Simulation summary

Cr₂B₉P₁₃ in R3m was studied in DFT-HSE06, where its computed least direct gap equals 0.83 eV and its density equals 3.44 g/cm³. Within r2SCAN+U, the calcium copper platinum oxide CaCu₃Pt₄O₁₂ in Im3̄ is found to have a volume of 10.6 Å³ per atom. Measurements on it find a volume of 10.50 Å³/atom (diffraction). Within r2SCAN+U, Al₂MnO₄ spinel(311) surface in Fd3̄m (remark: may be polar) is found to have a surface energy of 1.78 J/m². Within G0W0 with spin-orbit coupling, In2Ga7AlAs10 in P1 is found to have a computed band gap of 1.33 eV. Within DFT-r2SCAN, Al₁₉Zn₂₀Sb₃As₂₀S₁₈(010) surface in Cm (remark: may be polar) is found to have a surface energy of 0.63 J/m². The (112̄) face of lanthanum aluminum ruthenium oxide La₂AlRuO₆ in P2₁/c was studied in DFT-r2SCAN (remark: perhaps lowered by a distortion), where its surface energy equals 1.39 J/m². Within RPBE, the (001) surface of YPd5Tl2 in I4/mmm (slab: large) (remark: relaxed again to a c axis 8% longer than its try's) is found to have an adsorption energy of O by RPBE of 2.20 eV. Within DD-r2SCANH with spin-orbit coupling, wurtzite-derived beta-GaCuO₂ is found to have an excess of the least direct gap over the band gap by DD-r2SCANH of 0.12 eV. Within r2SCAN+rVV10, the cesium zinc telluride Cs₂ZnTe₂ in P4₂/mcm is found to have a mean surface energy of the equilibrium shape of 0.16 J/m², a flatness of the equilibrium shape of 1, an elongation of the equilibrium shape of 2.29 and a formation energy of a 5 nm particle of -0.985 eV per atom. intermetallic LiFe₂Ir₄Ga in Pmm2 was studied in DFT-r2SCAN, where its magnetic moment equals 0.00 μB per atom. Within DFT-r2SCAN, Y₂O₂S in P6₃/mmc is found to have a volume of 16.5 Å³ per atom. the hafnium bismuth nitride Hf₃Bi₂N₂ in P6₃/mmc was studied in DFT-r2SCAN, where its density equals 12.38 g/cm³, its energy above competing phases equals 94 meV/atom, its cohesive energy equals 5.82 eV/atom and its states at Fermi level equals 0.31 per eV per atom.